{"formula": "MgLa2VO6", "sg": "R-3", "case": "(11-20) surface, 11.1 Å film", "xc": "r²SCAN", "surface energy [J/m2]": 1.17}
{"formula": "Fe3S4 (triiron tetrasulfide)", "sg": "C2/m", "xc": "PBEsol+SOC", "net magnetic moment [μB/atom]": 0.47, "lab value": "Fe3S4 (Fd-3m): saturation moment per atom = 0.5343 μB (powder, 5 K, magnetometry)"}
{"formula": "Y-Ni-Sn compound Y6NiSn2", "sg": "P-62m", "case": "Ge_Sn, 1 in 6", "xc": "TM", "density of states within about 0.4 eV of the Fermi level [states/eV per atom]": 1.328}
{"formula": "tin silicide (Sn7Si9)", "sg": "Cm", "case": "neutral V_Sn (site 5 of 7), 48-atom cell, Si-rich", "xc": "LDA", "remark": "doubtful: it includes the strain energy of another functional's geometry", "formation energy [eV]": 1.14}
{"formula": "cobalt zinc silicide (Co2ZnSi)", "sg": "Cmmm", "xc": "HSE12", "density of states within about 0.4 eV of the Fermi level [states/eV per atom]": 0.289}
{"formula": "Ba-Mg-Ag-Ga compound BaMgAgGa", "sg": "R3m", "xc": "r²SCAN", "density of states within about 0.2 eV of the Fermi level [states/eV per atom]": 0.590, "mean Fermi velocity [10⁵ m/s]": 3.612}
{"formula": "Cs2CdGeTe4(100) surface", "sg": "I-42m", "case": "18.0 Å film", "xc": "HISS+SOC", "electron affinity [eV]": 3.84}
{"formula": "Ca2Ir3Si", "sg": "R-3m", "case": "neutral Ir vacancy, 24-atom cell, from the pure elements", "xc": "BEEF-vdW", "formation energy [eV]": 1.38}
{"formula": "Ag4Cu4Ti2SeS7", "sg": "Cm", "case": "middle pair", "xc": "PET-MAD-S 1.6+D3(BJ) (machine-learned potential)", "interaction energy of the pair (negative for attraction) [eV]": -0.015}
{"formula": "zinc vanadium oxide (ZnVO3)", "sg": "Pnma", "xc": "SevenNet-0 (machine-learned potential)", "volume [Å³/atom]": 10.2}
{"formula": "SnS2 (stannic sulfide)", "sg": "R-3m", "case": "Cr_Sn (site 1 of 2), 1 in 12", "xc": "rVV10", "net spin moment of the cell [μB]": 2.002, "largest spin moment on one atom [μB]": 2.607}
{"formula": "indium gallium sulfide (In3Ga3S8)", "sg": "Imm2", "case": "neutral V_S (site 4 of 4), 28-atom cell, from the pure elements", "xc": "HSE", "remark": "doubtful: it includes the strain energy of another functional's geometry", "formation energy [eV]": 1.35}
{"formula": "tin platinum germanide (SnPtGe)", "sg": "F-43m", "case": "neutral V_Ge, 24-atom cell, from the pure elements", "xc": "AM05", "remark": "doubtful: it includes the strain energy of another functional's geometry", "formation energy [eV]": 0.77}
{"formula": "cesium chromium sulfide (CsCr5S8)", "sg": "C2/m", "case": "Cl_S (site 1 of 4), 6.25% Cl", "xc": "GGA-PBEsol", "remark": "not the ground state; doubtful: the moment doesn't fit the electron count, so bands are partly filled on this k-mesh", "calculated gap between filled and empty levels [eV]": 0.000}
{"formula": "NiAgCu2", "sg": "I4/mmm", "xc": "EAM (force field)", "lowest optical phonon at the zone centre (negative if imaginary) [cm⁻¹]": 139.6}
{"formula": "Ta-Ru-Al compound Ta3Ru4Al", "sg": "R-3m", "case": "Nb_Ta (8-fold site), 1 in 12", "xc": "r²SCAN+rVV10", "density of states within about 0.4 eV of the Fermi level [states/eV per atom]": 0.739}
{"formula": "manganese aluminum germanide (MnAl2Ge)", "sg": "Cmcm", "case": "(001) face, 15.7 Å film", "xc": "LDA", "density of states within about 0.2 eV of the Fermi level [states/eV per atom]": 0.506, "largest spin moment on one atom [μB]": 0.058}
{"formula": "YCu4Al2", "sg": "I4/mmm", "case": "(101) surface, 11.9 Å film", "xc": "r²SCAN", "density of states within about 0.2 eV of the Fermi level [states/eV per atom]": 0.317}
{"formula": "W-Mo-Cr compound WMo2Cr", "sg": "P4mm", "case": "(110) face, 4.3 Å film", "xc": "HSE", "work function [eV]": 4.58}
{"formula": "MgRuNiAl", "sg": "F-43m", "case": "(110) surface, 4.2 Å film", "xc": "MVS", "work function [eV]": 3.98}
{"formula": "Rb3Tl2AgO2S", "sg": "P-4m2", "xc": "GGA-PBEsol", "formation energy [eV/atom]": -0.67}
{"formula": "AsSe2", "sg": "C2/m", "case": "isolated sheet, 1 layer", "xc": "HISS+SOC", "calculated smallest direct gap [eV]": 2.380}
{"formula": "yttrium zirconium antimonide (YZrSb)", "sg": "I4/mmm", "case": "Ga_Sb, 1 in 10", "xc": "r²SCAN", "substitution energy [eV]": 1.33}
{"formula": "Pd-Au-In compound Pd12AuIn3", "sg": "P4/mmm", "case": "Zn_In (site 2 of 2), 1 in 6", "xc": "GGA-PBEsol", "substitution energy [eV]": 0.61}
{"formula": "Hf3TiIr12", "sg": "P4/mmm", "case": "neutral Ir vacancy (site 4 of 5), 32-atom cell, from the pure elements", "xc": "r²SCAN+SOC", "remark": "doubtful: it includes the strain energy of another functional's geometry", "formation energy [eV]": 2.78}
{"formula": "yttrium hafnium germanide (YHfGe)", "sg": "P4/nmm", "case": "Ti_Hf, 1 in 8", "xc": "r²SCAN", "density of states within about 0.4 eV of the Fermi level [states/eV per atom]": 0.717}
{"formula": "gamma2-Mn5Al8", "sg": "R3m", "case": "Mg_Mn (next to 6 Al and 6 Mn), 1 in 10", "xc": "r²SCAN", "substitution energy [eV]": 0.78}
{"formula": "HfMnInS3", "sg": "Cmcm", "case": "neutral In vacancy, 36-atom cell", "xc": "vdW-DF2", "remark": "not the ground state", "density of states within about 0.4 eV of the Fermi level [states/eV per atom]": 0.359, "spin polarisation near the Fermi level [%]": -74.25, "net spin moment of the cell [μB]": 24.86, "largest spin moment on one atom [μB]": 3.667}
{"formula": "barium zirconium tantalum oxide (Ba3ZrTa2O9)", "sg": "P4/mmm", "case": "Cl_O (site 2 of 4), 1 in 18", "xc": "SevenNet-l3i5 (machine-learned potential)", "substitution energy [eV]": 4.42}
{"formula": "Mn-Co-Pt-Ga compound MnCoPtGa", "sg": "F-43m", "case": "(110) face, 6.3 Å film", "xc": "HSEsol", "net magnetic moment [μB/atom]": 1.47}
{"formula": "V-Cr-Ru compound V3Cr2Ru", "sg": "P4/mmm", "case": "(101) face, 8.3 Å film", "xc": "HSE", "calculated band gap [eV]": 0.00}
{"formula": "tetragonal hafnium(IV) oxide", "case": "W_Hf, 1 in 16", "xc": "HSE", "lattice constant a [Å]": 3.571, "lattice constant c [Å]": 5.157, "mean distance from the doped site to its 4 nearest neighbours [Å]": 2.024, "change in volume per atom [%]": -0.822}